DFT results

BeCo$_{2}$O$_{4}$ (Fd$\bar{3}$m, no. 227) by r2SCAN+U → volumetric mass density 5.60 g/cc, E$_{compound}$ − E$_{competing}$ phases 14 meV atom⁻¹
CuPN$_{2}$ (Pna2$_{1}$, no. 33) by r2SCANh → calculated E$_{g}$ 3.40 eV
LuHS2 (Cmc21) by rev-vdW-DF2 → volumetric mass density 4.62 g/cc, E$_{compound}$ − E$_{competing}$ phases 26 meV atom⁻¹
SiS$_{2}$ (I4$_{1}$22, no. 98) by HSE06+D3 → formation energy per atom -0.72 eV per atom; vs experiment: SiS2 (Ibam): formation enthalpy = -250.6 kJ/mol (298 K)
InPa(BO$_{3}$)$_{2}$ (R$\bar{3}$, no. 148) by r2SCAN meta-GGA → volumetric mass density 5.19 g/cc, E$_{compound}$ − E$_{competing}$ phases 83 meV atom⁻¹, E$_{coh}$ per atom 6.52 eV per atom
GeAs (C2, no. 5) by r2SCAN+D4 → formation energy per atom 0.06 eV per atom
LiSrPdH$_{3}$ (P6$_{3}$/mmc, no. 194) by r2SCAN meta-GGA → calculated E$_{g}$ 1.51 eV
LiYSF$_{2}$ (P4mm, no. 99) by r2SCAN meta-GGA → calculated E$_{g}$ 3.75 eV
Ca2AuAs (Fm-3m) by GGA-PBE → volumetric mass density 6.08 g/cc, E$_{compound}$ − E$_{competing}$ phases 23 meV atom⁻¹, E$_{coh}$ per atom 3.44 eV per atom
CeNb5Ru4 (P4/m) by r2SCAN meta-GGA → volume 16.9 Å3/atom
GdBO3 (Pnma) by GGA-PBE → volume 11.4 Å3/atom; vs experiment: GdBO3 (P63/mmc): volume = 12.60 Å³/atom (diffraction)
Cs$_{2}$C$_{2}$O$_{5}$ (P2$_{1}$, no. 4) by r2SCAN meta-GGA → volume 18.2 Å3/atom
ThNi5 (P6/mmm), compare: unasked by DFT-LDA → calculated LDA band gap 0.00 eV; vs experiment: band gap = 0 eV (Haucke compound, a metal, no gap)
Al2HfO4Cl2 (I4/mmm) by r2SCAN meta-GGA → volume 15.6 Å3/atom
Li$_{2}$MnOSe (I4/mmm, no. 139) by r2SCAN meta-GGA → volumetric mass density 4.15 g/cc, E$_{compound}$ − E$_{competing}$ phases -2 meV atom⁻¹, E$_{coh}$ per atom 3.97 eV per atom
cubic Laves phase TiBe$_{2}$ by GGA-PBEsol → formation energy per atom -0.19 eV per atom